| Formula | Symmetry | Functional | Result | experiment |
|---|---|---|---|---|
| ZnN₂H₄Te | P2₁ | DFT-HSE06 | calculated minimum direct energy gap 3.37 eV | - |
| LiSbP₂Se₆ | Pc | r2SCANh | calculated minimum direct energy gap 1.99 eV; volumetric mass density 4.37 g/cm3 | - |
| arsenopyrite-type RuSbTe | P21/c | DFT-HSE06 | calculated minimum direct energy gap 1.27 eV | band gap = 0.5 eV |
| GeCl2 | Pbcn | DFT-HSE06 | calculated minimum direct energy gap 3.54 eV | - |
| fluorite-type magnesium fluoride | - | DFT-HSE06 | calculated minimum direct energy gap 9.35 eV; volumetric mass density 3.44 g/cm3; energy above the convex hull of competing phases 169 meV per atom | MgF2 (P42/mnm): band gap = 12.2 eV, density = 3.18 g/cm³ (Irtran 1) |
| GaAl₂AsS₃ | Cm | DFT-HSE06 | calculated minimum direct energy gap 2.22 eV | - |
| ZnBe4S5 | Imm2 | DFT-HSE06 | calculated minimum direct energy gap 3.84 eV; volumetric mass density 2.84 g/cm3; energy above the convex hull of competing phases 23 meV per atom | - |
| strontium oxide | P6₃/mmc | DFT-HSE06 | calculated minimum direct energy gap 4.83 eV | SrO (NaCl type, Fm-3m): smallest direct gap = 5.79 eV (single crystal, 2 K, direct gap at X point) |
| K₂HgO₂ | I4/mmm | DFT-HSE06 | calculated minimum direct energy gap 3.69 eV | - |
| Li8HfO6 | R-3 | DFT-HSE06 | calculated minimum direct energy gap 7.43 eV; volumetric mass density 4.18 g/cm3; energy above the convex hull of competing phases 1 meV per atom | - |
| CsScI₃ | P6₃/mmc | DFT-HSE06 | calculated minimum direct energy gap 1.60 eV | - |
| CaMg2N2 | P-3m1 | DFT-r2SCAN | calculated minimum direct energy gap 2.77 eV | band gap = 3.2 eV (trigonal P-3m1, powder, 300 K, diffuse reflectance) |